Formula	Space group	Functional	Remark	Result	experiment
BiSbTeSe2	R3m	B3LYP	it relaxed far from the starting structure; of the electrons alone, at long wavelengths	refractive index n 3.17; birefringence Δn 2.05	-
zinc-blende CdS	-	GGA-PBEsol	-	elastic stiffness coefficient c$_{33}$ 74.4 GPa; elastic stiffness coefficient c$_{44}$ 26.3 GPa; elastic stiffness coefficient c$_{66}$ 26.3 GPa	-
bcc Fe	Im-3m	HSEsol	-	spin moment per Fe atom 3.05 Bohr magnetons	ordered moment = 2.18 μB (for Fe, net of 3d and 4s parts, neutron diffraction)
Ti$_{2}$AlN	P6$_{3}$/mmc	DFT-LDA	-	elastic stiffness coefficient c$_{33}$ 312 GPa; elastic stiffness coefficient c$_{44}$ 139 GPa; elastic stiffness coefficient c$_{66}$ 132 GPa	-
CaZn$_{2}$P$_{2}$	P$\bar{3}$m1	rVV10	-	mean atomic volume 19.5 Å³ per atom	volume = 19.31 Å³/atom (diffraction)
tetragonal TlInSe$_{2}$	-	HSE06+D3	-	mean atomic volume 26.6 Å³ per atom	volume = 27.77 Å³/atom (diffraction)
scheelite-type LiGdF$_{4}$	-	B3LYP	-	ΔE$_{f}$ -4.04 eV per atom	-
tetragonal CeVO$_{4}$	I4$_{1}$/amd	r²SCAN0	-	ΔE$_{f}$ -3.36 eV per atom	-